{"compound": "Fe2CuGe", "space_group": "P4/mmm", "method": "DFT-r2SCAN", "volume per atom [A^3/atom]": 12.3}
{"compound": "MgRh5Hg2B2", "space_group": "P4/mbm", "method": "DFT-r2SCAN", "volume per atom [A^3/atom]": 13.8}
{"compound": "HgC4F6", "space_group": "P-1", "experimental value": "volume = 13.73 Å³/atom (110 K, diffraction)", "method": "r2SCAN+D4", "volume per atom [A^3/atom]": 14.0}
{"compound": "Li21Nb3Rh2Te4", "space_group": "P4/nmm", "method": "DFT-r2SCAN", "volume per atom [A^3/atom]": 20.6}
{"compound": "BaB2C6", "space_group": "Fmm2", "method": "DFT-r2SCAN", "volume per atom [A^3/atom]": 13.4}
{"compound": "Lu2ReAl", "space_group": "Fm-3m", "method": "DFT-r2SCAN", "volume per atom [A^3/atom]": 20.0}
{"compound": "delafossite silver chromite", "experimental value": "volume = 11.90 Å³/atom (diffraction)", "method": "r2SCAN+U+rVV10", "volume per atom [A^3/atom]": 11.8}
{"compound": "K3HBr2", "space_group": "P-3m1", "method": "r2SCAN+rVV10", "volume per atom [A^3/atom]": 31.0}
{"compound": "(NO2F)(ClF5)", "space_group": "Cm", "method": "r2SCAN+rVV10", "volume per atom [A^3/atom]": 13.2}
{"compound": "Y3CuO6", "space_group": "P-1", "method": "r2SCAN+rVV10", "volume per atom [A^3/atom]": 12.7}
{"compound": "TiNbS6", "space_group": "Cm", "method": "r2SCAN+D4", "volume per atom [A^3/atom]": 19.0}
{"compound": "TiMoRe", "space_group": "P-3m1", "method": "DFT-PBEsol", "volume per atom [A^3/atom]": 14.9}
{"compound": "Cs3AgAuI5", "space_group": "Cc", "method": "r2SCAN+rVV10", "volume per atom [A^3/atom]": 42.0}
{"compound": "Re6CoGe", "space_group": "P-6m2", "method": "DFT-r2SCAN", "volume per atom [A^3/atom]": 14.0}
{"compound": "Cs2WS4 (cesium tetrathiotungstate)", "space_group": "P3m1", "experimental value": "Cs2WS4 (Pnma): volume = 33.20 Å³/atom (170 K, diffraction)", "method": "r2SCAN+rVV10", "volume per atom [A^3/atom]": 36.9}
{"compound": "NaMo6S8", "space_group": "P-3", "method": "DFT-r2SCAN", "volume per atom [A^3/atom]": 16.8}
{"compound": "LaMgPd", "space_group": "P-62m", "method": "DFT-PBEsol", "volume per atom [A^3/atom]": 23.1}
{"compound": "PaOs2", "space_group": "I-42d", "method": "DFT-r2SCAN", "volume per atom [A^3/atom]": 17.8}
{"compound": "Sc(CO3)F", "space_group": "Pmma", "method": "DFT-HSE06", "volume per atom [A^3/atom]": 13.0}
{"compound": "AgMgAuO4", "space_group": "Imma", "method": "DFT-r2SCAN", "volume per atom [A^3/atom]": 14.0}
{"compound": "Ba3Ge2N2", "space_group": "P21/m", "experimental value": "volume = 25.83 Å³/atom (diffraction)", "method": "r2SCAN+rVV10", "volume per atom [A^3/atom]": 25.6}
{"compound": "NaCaHF2", "space_group": "R-3m", "method": "DFT-r2SCAN", "volume per atom [A^3/atom]": 14.6}
{"compound": "NiAl3Ge", "space_group": "R-3m", "method": "DFT-r2SCAN", "volume per atom [A^3/atom]": 17.0}
{"compound": "HgAlS2", "space_group": "C2", "method": "r2SCAN+rVV10", "volume per atom [A^3/atom]": 23.6}
{"compound": "TiS2", "space_group": "P-3m1", "experimental value": "volume = 19.14 Å³/atom (diffraction)", "method": "DFT (LDA)", "volume per atom [A^3/atom]": 17.3}
{"compound": "K5Li5Sb2", "space_group": "R-3m", "method": "DFT-r2SCAN", "volume per atom [A^3/atom]": 40.2}
{"compound": "Ba2CrSe2Br2", "space_group": "I4/mmm", "method": "r2SCAN+rVV10", "volume per atom [A^3/atom]": 30.5}
{"compound": "LiPbTb3Te3", "space_group": "Pm-3m", "method": "DFT-r2SCAN", "volume per atom [A^3/atom]": 29.7}
{"compound": "ZrGa", "space_group": "I41/amd", "experimental value": "volume = 19.20 Å³/atom (diffraction)", "method": "DFT-r2SCAN", "volume per atom [A^3/atom]": 19.2}
{"compound": "CsHgSiTe3", "space_group": "P-1", "method": "r2SCAN+rVV10", "volume per atom [A^3/atom]": 36.6}
{"compound": "alpha-lanthanum disulfide", "space_group": "P21/c", "experimental value": "LaS2 (Pnma): volume = 22.93 Å³/atom (diffraction)", "method": "r2SCAN+rVV10", "volume per atom [A^3/atom]": 23.0}
{"compound": "Rb2CoH5", "space_group": "Cmcm", "method": "DFT-r2SCAN", "volume per atom [A^3/atom]": 16.1}